FeVO4 [Cmcm] was studied in r2SCAN+U, where its rigidity modulus equals 56.5 GPa, its E-modulus equals 143 GPa, its Poisson's ratio σ equals 0.26, its crystallographic density D$_{x}$ equals 3.96 g/cm3, its bulk modulus B equals 94.8 GPa and its universal anisotropic index equals 0.35. When FeVO4 (P-1) is measured, the density is 3650 kg/m³. When FeVO4 (P2/c) is measured, the bulk modulus is 174 GPa (high-pressure powder XRD).

Ag$_{3}$FeAs$_{2}$O$_{8}$ [C2/m, No. 12] was studied in r2SCAN+U, where its As 4p orbital occupancy per atom equals 1.2, its arsenic 4p band centre (filled states only, valence band top at zero) equals -5.91 eV, its O 2p orbital occupancy per atom equals 5.0 and its oxygen 2p band centre (filled states only, valence band top at zero) equals -3.72 eV.

Within r²SCAN, RhIrO4 [I41md] is found to have a Rh-4d N(E$_{F}$) per eV per Rh atom of 0.80, an Ir-5d N(E$_{F}$) per eV per Ir atom of 0.90 and an O-2p N(E$_{F}$) per eV per O atom of 0.36.

Within r²SCAN, La2Ag2Zn3 [C2/m] is found to have a free-carrier plasma frequency of 3.65 eV, a √⟨v_F²⟩ of 4.40 ×10⁵ m/s, a product of resistivity and mean free path of 17.4 ×10⁻¹⁶ Ω m², a lowest Drude plasma frequency of 3.36 eV, a plasma frequency along the direction where it is highest of 3.80 eV and a figure of merit ρλ along the optimal transport axis of 15.1 ×10⁻¹⁶ Ω m².